| formula | symmetry | system | theory | remark | result | measured |
|---|---|---|---|---|---|---|
| Mg-La-Al compound Mg₃LaAl₈ | #143 | neutral Al monovacancy (site 1 of 4), 36-atom supercell, elemental reference states | PBEsol | - | formation energy 0.67 eV | - |
| V-Rh compound VRh₈ | #139 | - | WC | doubtful: it includes the strain energy of another functional's geometry | enthalpy of formation -0.18 eV per atom | - |
| Li₂HgSnTe₄ (lithium mercury tin telluride) | #121 | Pb incorporated on the Sn sublattice, on 1 of 4 sublattice sites | r²SCAN | - | a-axis lattice constant 6.432 Å; unit-cell edge length c 12.82 Å; average nearest-neighbor distance at the 4-coordinate dopant site 2.869 Å; relative change in volume per atom 0.574 % | - |
| LaY₂ScO₆ (lanthanum yttrium scandium oxide) | #8 | - | r2SCAN+D3(BJ) | - | enthalpy of formation -3.78 eV per atom | - |
| Nb-Mo-Pt compound NbMoPt₁₄ | #123 | neutral N at an interstitial site, 32-atom supercell, elemental reference states | PET-OMAD-S (machine-learned potential) | - | formation energy 2.28 eV | - |
| Sc₃BiTe₂ (scandium bismuth telluride) | #139 | - | PBEsol | - | bulk modulus B0 68 GPa | - |
| Al₂MnWO₈ (aluminum manganese tungsten oxide) | #65 | neutral Al antisite on the W site, 48-atom supercell, elemental reference states | rMS-RPBEl | doubtful: it includes the strain energy of another functional's geometry | formation energy 2.21 eV | - |
| Se₂S | #4 | As incorporated on the Se sublattice (site 2 of 2), on 1 of 24 sublattice sites | r2SCAN+rVV10 | - | total spin magnetic moment of the cell 1 Bohr magnetons; highest spin moment of any atom 0.327 Bohr magnetons | - |
| CoPtIr₂Ge₂Si₆ | #6 | - | vdW-DF | - | DOS near EF (about ±0.4 eV) 0.293 states/eV per atom | - |
| Ta-Mo compound Ta₃Mo₁₃ | #38 | - | r²SCAN | - | DOS near EF (about ±0.4 eV) 0.488 states/eV per atom | - |
| Fe-Co-Ni compound Fe₄CoNi₃ | #139 | Ag incorporated on the Ni sublattice (next to 2 Co, 8 Fe and 2 Ni), on 1 of 12 sublattice sites | r²SCAN | - | DOS near EF (about ±0.4 eV) 0.738 states/eV per atom; spin polarization near the Fermi level -63.20 %; total spin magnetic moment of the cell 60.06 Bohr magnetons; highest spin moment of any atom 3.020 Bohr magnetons | - |
| Mo4SSe3Te4 | P1 | neutral Se-on-Mo antisite (next to 2 S, 2 Se and 2 Te), 24-atom cell, from the pure elements | r2SCAN+rVV10 | - | formation energy 4.44 eV | - |
| h-BN | - | 2D slab, 5-layer slab | non-SCC DFTB+LJ (tight binding) | - | calculated minimum direct band gap 3.947 eV | BN (hexagonal (layered), P63/mmc): smallest direct gap = 6.42 eV (film, 300 K, photocurrent excitation spectroscopy) |
| Ti-Rh-Co compound Ti₂RhCo₅ | #139 | neutral Rh monovacancy, 32-atom supercell, elemental reference states | PBEsol | doubtful: the cells may be in different spin or electronic states, so their differences needn't come from the stated change | formation energy 2.46 eV | - |
| A15 Nb₃Au | - | Ca incorporated on the Au sublattice, on 1 of 8 sublattice sites | r²SCAN | - | DOS near EF (about ±0.4 eV) 1.108 states/eV per atom | - |
| CaZn₃Ta₄N₄O₈ | #111 | - | r²SCAN | doubtful: the cell and its end members may not have kept one structure | ΔH_mix relative to CaTaNO₂ (I4/mcm) and ZnTaNO₂ (I4/mcm) 2.382 meV atom⁻¹ | - |